Simulation summary

compound, symmetry, system, functional, calculated lowest direct band-gap energy E_dir [eV], expt.
CdZn₄Te₅ (cadmium zinc telluride), P3m1, (0001)-plane biaxial strain: -1%, GGA-PBEsol, 0.855, -
Be₂SSe, I4̄2d, at 5 GPa, DD-r²SCANH, 4.109, -
ScAlN₂ (scandium aluminum nitride), P4/mmm, "ε_biax = +3.6% in the (001) plane, all other strains zero", TPSS, 0.921, -
LaLiO₂ (lanthanum lithium oxide), P6₃/mmc, -, HISS, 5.430, -
AgTlTe (silver thallium telluride), Pnma, "ε_biax = +1.6% in the (001) plane, all other strains zero", PBE0, 1.782, -
In3AlP3As, Amm2, -, HISS+SOC, 2.136, -
H-LaBO3, P21/m, -, HSE, 6.683, -
ZrSe₂ (zirconium selenide), R3̄m, "ε_biax = +1.5% in the (0001) plane, all other strains zero", rev-vdW-DF2, 1.061, unstrained ZrSe2 (P-3m1): smallest direct gap 1.61 eV